Calculated properties

In the lab, ZnF2 (P42/mnm) shows a band gap of 7.0 eV.
Q: What does r2SCAN give for orthorhombic zinc(II) fluoride (Pbcn)?
A: The computed widest gap near the Fermi level is 4.425 eV and the computed gap between filled and empty levels is 4.425 eV.

Measurements on Hg3Bi2S2Cl8 (C2/m) find an optical gap of 3.26 eV (at an unstated temperature, by optical measurement).
Task: estimate the r2SCAN+D3(BJ) result for monoclinic Hg3Bi2S2Cl8 (C2/m).
Answer: computed widest gap near the Fermi level 3.396 eV and computed gap between filled and empty levels 3.396 eV

Q: What does LAK give for cubic ReSTe (F-43m)?
A: The computed widest gap near the Fermi level is 0.365 eV and the computed gap between filled and empty levels is 0.365 eV.

Q: What does r2SCAN give for a Si_P center in luzonite-type In0.25Ga0.75P (P-43m) (25% Si substitution)?
A: The computed widest gap near the Fermi level is 0.909 eV and the computed gap between filled and empty levels is 0.000 eV.

Task: estimate the HSE06@PBE result for monoclinic SnSi5 (Cm).
Answer: computed widest gap near the Fermi level 0.847 eV and computed gap between filled and empty levels 0.847 eV

Task: estimate the PBE0 result for a neutral Sc vacancy (site 2 of 3) in Sc5In2N7 (C2/m) (42-atom cell).
Answer: computed widest gap near the Fermi level 2.005 eV, computed gap between filled and empty levels 0.000 eV and largest spin moment on one atom 0.266 μB

Q: What does PBE0@PBE give for a neutral Hg-on-Zn antisite (site 1 of 4) in HgZn4Te5 (Cm) (30-atom cell) (remark: doubtful)?
A: The computed widest gap near the Fermi level is 1.711 eV.

Q: What does HSE06@PBE give for a neutral Ge_i center in hexagonal ordered Ge1.5Si1.5N4 (P-6) (28-atom supercell)?
A: The computed widest gap near the Fermi level is 3.278 eV and the computed gap between filled and empty levels is 0.870 eV.

Measurements on undoped Si3N4 (amorphous) find a band gap of 5.0 eV (stoichiometric).
Task: estimate the PBE result for a C_N center (site 2 of 2) in beta-trisilicon tetranitride (P6_3/m) (1 out of 16).
Answer: computed widest gap near the Fermi level 2.608 eV and computed gap between filled and empty levels 0.368 eV

Task: estimate the HSE06+D3(BJ)-ATM result for a neutral Zn vacancy (site 3 of 3) in MgCd3Zn4O8 (Cm) (32-atom cell).
Answer: computed widest gap near the Fermi level 1.057 eV, computed gap between filled and empty levels 0.159 eV, net spin moment of the cell 2 μB and largest spin moment on one atom 0.478 μB

Q: What does r2SCAN give for a neutral Va_Sc center in trigonal Sc2InN3 (P-3m1) (+3% biaxial strain in the (0001) plane (cubic {111}), 24-atom supercell)?
A: The computed widest gap near the Fermi level is 1.874 eV and the computed gap between filled and empty levels is 0.000 eV.

Task: estimate the GFN1-xTB (tight binding) result for a neutral Va_S center in a sheet of WSSe (36-atom supercell).
Answer: computed widest gap near the Fermi level 1.360 eV and computed gap between filled and empty levels 1.360 eV

Task: estimate the PBEsol result for a Mg_Ga center (next to 4 As) in orthorhombic Ga2AlSbAs2 (Imm2) (1 out of 10).
Answer: computed widest gap near the Fermi level 0.414 eV and computed gap between filled and empty levels 0.000 eV

In the lab, undoped GaS (beta polytype, hexagonal, P63/mmc) shows a band gap of 2.53 eV (300 K, photomodulated reflectance).
Task: estimate the revPBE+D3(BJ) result for a Cd_Ga center in beta-gallium monosulfide (P6_3/mmc) (25% Cd substitution).
Answer: computed widest gap near the Fermi level 0.913 eV and computed gap between filled and empty levels 0.000 eV

Task: estimate the TPSS result for a neutral Va_Al center in rhombohedral Ga3AlP3As (R3m) (32-atom supercell) (remark: doubtful: the moment doesn't fit the electron count, so bands are partly filled on this k-mesh).
Answer: computed widest gap near the Fermi level 0.892 eV and computed gap between filled and empty levels 0.000 eV

Experimentally, undoped GaN (wurtzite, P63mc) has a band gap of 3.4 eV (at Γ).
Task: estimate the PBE0@PBE result for a neutral Va_Ga center in wurtzite gallium mononitride (36-atom supercell).
Answer: computed widest gap near the Fermi level 1.363 eV, computed gap between filled and empty levels 1.004 eV, net spin moment of the cell 3 μB and largest spin moment on one atom 0.233 μB

Task: estimate the PBEsol result for a Ba_Cs center in cubic perovskite caesium cadmium fluoride (Pm-3m) (1 out of 8).
Answer: computed widest gap near the Fermi level 3.093 eV and computed gap between filled and empty levels 0.000 eV

Task: estimate the rev-vdW-DF2 result for hexagonal tungsten(IV) oxide (P6_3/mmc).
Answer: computed widest gap near the Fermi level 1.056 eV and computed gap between filled and empty levels 1.056 eV

Q: What does HSE06@PBE give for a neutral Va_Te center in rhombohedral ordered AlTe0.5Se0.5 (R3m) (28-atom supercell)?
A: The computed widest gap near the Fermi level is 1.320 eV and the computed gap between filled and empty levels is 1.320 eV.

When Si0.5Ge0.5 (alloy, amorphous) is measured, the optical gap is 1.45 eV (film, hydrogenated a-Si,Ge:H, about 50 at.% Ge, glow discharge, Tauc plot).
Q: What does HSE06 give for a neutral Ge_i center in zinc-blende Si0.5Ge0.5 (32-atom supercell)?
A: The computed widest gap near the Fermi level is 0.655 eV and the computed gap between filled and empty levels is 0.655 eV.

When undoped WO3 (P21/c) is measured, the band gap is 2.8 eV (approximate).
Q: What does TPSS give for a neutral Va_O center in cubic tungstic oxide (Pm-3m) (32-atom supercell) (remark: doubtful: the moment doesn't fit the electron count, so bands are partly filled on this k-mesh)?
A: The computed widest gap near the Fermi level is 0.567 eV and the computed gap between filled and empty levels is 0.000 eV.

In experiments on LiMgP (F-43m), the band gap is 2.3 eV (cubic MgAgAs type (C1b, half-Heusler), powder, 300 K, UV-Vis diffuse reflectance).
Q: What does PBEsol give for half-Heusler LiMgP (F-43m)?
A: The computed widest gap near the Fermi level is 1.400 eV and the computed gap between filled and empty levels is 1.400 eV.

Task: estimate the rVV10 result for trigonal WMoSe2Te2 (P3m1).
Answer: computed widest gap near the Fermi level 0.342 eV and computed gap between filled and empty levels 0.342 eV

Experiment gives undoped CuTaS3 (Pnma) a band gap of 1.24 eV (photoluminescence).
Q: What does HSE06 give for a Nb_Ta center in orthorhombic CuTaS3 (Pnma) (1 out of 8)?
A: The computed widest gap near the Fermi level is 1.129 eV and the computed gap between filled and empty levels is 1.129 eV.